DFT results

Experiment gives Ge2Bi2Te5 (P-3m1) a formation enthalpy of -210 kJ/mol (powder, 298 K, EMF of concentration cells). According to rVV10, hexagonal Ge2Bi2Te5 (No. 164) has a heat of formation of -0.2 eV per atom. At the r2SCAN level, Si5C3Ge2 (No. 119) shows a heat of formation of 0.2 eV per atom. At the rVV10 level, Bi3SbO4F4 (Cm) shows a heat of formation of -2.0 eV per atom. According to r2SCAN, PtNi2Ga3 (No. 123) has a heat of formation of -0.4 eV per atom.